Calculated properties

cubic CoMnS (space group F4̄3m) was studied in PBEsol, where its cell volume per atom equals 13 Å³ per atom. ilmenite-type MnSnO3 (space group R-3) (+1.5% uniaxial strain along [1-100]) was studied in PBEsol, where its cell volume per atom equals 12 Å³ per atom. Measurements on unstrained MnSnO3 (R-3) find a volume of 12.02 Å³/atom (diffraction). monoclinic GeSi₃ (space group C2/m) (P = 1 GPa) was studied in PBEsol, where its calculated E_gap equals 0.4 eV. orthorhombic GaN₆Sc₄Y (space group Cmmm) was studied in PET-MAD-S 1.6 (machine-learned potential), where its cell volume per atom equals 12 Å³ per atom. hexagonal FeGe₂Mn (space group P6/mmm) (-0.5% biaxial strain parallel to (0001)) was studied in PET-OMat-S (machine-learned potential), where its cell volume per atom equals 15 Å³ per atom. Within LDA, a sheet of FeSe (+2% uniaxial strain along a shortest lattice vector, other dimensions held) (remark: doubtful) is found to have a vacuum work function of 4.6 eV. Within LDA, a sheet of NiSBr (+3% uniaxial strain along a shortest lattice vector) is found to have an in-plane lateral strain of -0.909 %. In2GeSiO7 (space group Cm) (+1.6% biaxial strain in the (100) plane, other dimensions held) was studied in PBEsol, where its calculated lowest direct bandgap equals 2.193 eV. Within PBE+U, orthorhombic GdGe₂IrRh₂ (space group Imma) is found to have a lattice parameter a of 7.520 Å, a lattice constant b of 9.808 Å and a unit-cell parameter c of 5.634 Å. Within PBE, SnSi9 (space group I-4m2) (on the lattice of GeSi9) is found to have an average nearest-neighbor distance of 2.362 Å and a Sn-site bond length averaged over the 4 nearest neighbours of 2.520 Å. GaAlO3 (space group Cm) (+0.8% biaxial strain in the (001) plane) was studied in PBE, where its hole eff. mass (directional harmonic avg.) equals 4.517 mₑ, its strain energy equals 1.259 meV/atom and its average in-plane stress (tensile positive) equals 2.756 GPa. Within PBEsol, cubic CuInPbPt (space group F4̄3m) is found to have a cell volume per atom of 19 Å³ per atom. RuS2 (space group P-3m1) was studied in LDA, where its calculated E_gap equals 0.0 eV. As measured, RuS2 (laurite, Pa-3) has a band gap of 1.4 eV (approximate value). Within GW (G0W0 from PBE), orthorhombic O₄SiTi (space group Cmmm) is found to have a calculated lowest direct bandgap of 2.925 eV. Within r2SCAN+rVV10, tetragonal MoO₆W (space group P4/mmm) (P4/mmm-type order, 33% pairs of dissimilar atoms) (remark: doubtful: it includes the strain energy of another functional's geometry) is found to have a relative energy vs. Fm3̄m ordering of -0.957 meV/atom. orthorhombic NiPdSi₂ (space group Pmc2₁) (+2% axial strain along [001] at fixed cross-section) was studied in MACE-MPA-0 (machine-learned potential), where its strain energy equals 4.077 meV/atom and its applied uniaxial stress (σ > 0 for tension) equals 4.745 GPa. Within r2SCAN, monoclinic CdMnSe₂ (space group Pm) (+3% biaxial strain parallel to (100)) is found to have a cell volume per atom of 28 Å³ per atom. Within LDA, an ultrathin sheet of Sb₂SnTe₄ is found to have an electron affinity of 4.4 eV. orthorhombic AlInSb₂ (space group Pmn2₁) was studied in PBEsol, where its electron effective mass m* equals 0.07 mₑ. Within GFN1-xTB (tight binding), monoclinic HfO₈Ti₃ (space group C2/m) (+4.5% biaxial strain parallel to (100)) is found to have a calculated lowest direct bandgap of 1.292 eV. hexagonal Ag₃Hf (space group P6₃/mmc) was studied in vdW-DF-cx, where its average DOS within approximately ±0.4 eV of the Fermi level equals 0.930 states/eV per atom. Within PET-MAD-S 1.6+D3(BJ) (machine-learned potential), ZrTiO4 (space group C2/m) (-0.5% biaxial strain in the (001) plane) is found to have a strain energy of 0.504 meV/atom and an average in-plane stress (tensile positive) of -1.256 GPa. Within MACE-MPA-0 (machine-learned potential), orthorhombic Co₅FePt₆ (space group Cmmm) is found to have a compression modulus of 230 GPa. monoclinic BGaInN₄Sc (space group P2/m) was studied in PET-OMat-S (machine-learned potential), where its Hill shear modulus equals 41.53 GPa and its modulus of elasticity (Hill average) equals 110.8 GPa. cubic BiO₃Rb (space group Pm3̄m) (ε_[110] = -0.8%, uniaxial) was studied in PBEsol, where its cell volume per atom equals 15 Å³ per atom. Within PBE, Pb2Hf2N3F3 (space group Pmmm) is found to have a lowest q = 0 optical phonon frequency ν_opt (minus sign if imaginary) of -196.5 1/cm. Within PBE, Co4GeSi (space group P-6m2) (on the lattice of Pd4GeSi) is found to have an average DOS within approximately ±0.2 eV of the Fermi level of 1.765 states/eV per atom, a spin polarization near EF of -67.50 % and a largest on-site spin moment of 1.614 μ_B. monoclinic CN₅Zr₆ (space group C2/m) (+1.5% biaxial strain parallel to (010)) was studied in PET-MAD-S 1.6 (machine-learned potential), where its strain energy equals 8.972 meV/atom and its average in-plane stress (tensile positive) equals 7.416 GPa. Ba3ZrTi2O9 (space group P-3m1) was studied in PBEsol (remark: doubtful), where its hole eff. mass (directional harmonic avg.) equals 1.166 mₑ. Within r2SCAN, rhombohedral CoFe₂MnNi₁₂ (space group R3̄m) is found to have an average DOS within approximately ±0.4 eV of the Fermi level of 0.680 states/eV per atom, a spin polarization near EF of -55.72 % and a largest on-site spin moment of 3.546 μ_B. Within PBEsol, orthorhombic Cl₂Cr (space group Pnn2) (biaxially strained by -2.4% in the (001) plane, cell otherwise fixed) (remark: doubtful) is found to have an electron effective mass m* of 1.45 mₑ. monoclinic Hf₂S₆Zr (space group C2/m) was studied in GLLB-SC, where its calculated E_gap equals 1.7 eV.